Calculated properties

NiRbCsO2 (Cmcm, #63) by r2SCAN50 -> magnetic moment 0.4 μB/atom
RbAu (P-6m2), on the lattice of CsAu by mBJ -> computed smallest direct gap 2.792 eV
IrLiRb2O6 (Fm-3m, #225) by PBEsol -> volume 14 Å³/atom
Zn3Cd2S2Se3 (R3m, #160), biaxial ε_∥ = -2%, (11-20) plane by HSE06 -> lowest optical phonon at the zone centre (negative if imaginary) 29.47 cm⁻¹
ZnNiPtCd (I-4m2, #119) by PET-OMat-S (machine-learned potential) -> elastic constant C44 53.93 GPa, Poisson's ratio (Hill average) 0.369, longitudinal speed of sound in a polycrystal 4.025 km/s, transverse speed of sound in a polycrystal 1.835 km/s, elastic Debye temperature 249.4 K
half-Heusler HfPtGe (F-43m), +2.4% biaxial strain in the (111) plane by PBEsol -> energy relative to the unstrained cell 18.14 meV/atom, mean in-plane stress, positive in tension 6.536 GPa
body-centered cubic Ta, uniaxially strained by +1% along [001] by LDA -> density of states within about 0.2 eV of the Fermi level 1.304 states/eV per atom, mean Fermi velocity 6.240 10⁵ m/s, energy relative to the unstrained cell 0.909 meV/atom, uniaxial stress, positive in tension 1.702 GPa, Drude plasma energy (mean over directions) 8.972 eV, Drude plasma energy (in the basal plane) 9.020 eV [expt.: unstrained Ta (Im-3m): plasma energy 7.2 eV (295 K, Drude fit)]
MoNbGe4 (C2/m, #12) by WC (remark: doubtful: it includes the strain energy of another functional's geometry) -> formation energy -0.3 eV/atom
Zr2Ta2CoIrSi4 (C222) by PBEsol (remark: doubtful: the cell and its end members may not have kept one structure) -> energy of mixing from ZrTaCoSi2 and ZrTaIrSi2 in the I-4m2 structure -3.564 meV/atom
HgZnMgO3 (P2/m, #10) by r2SCAN -> electron effective mass 0.36 m_e
In2Ca2S5 (P-3m1, #164), biaxial ε_∥ = -1.6%, (0001) plane by HSE06+D3 -> volume 25 Å³/atom
AlCuIrNb (F-43m, #216) by PBEsol -> formation energy -0.5 eV/atom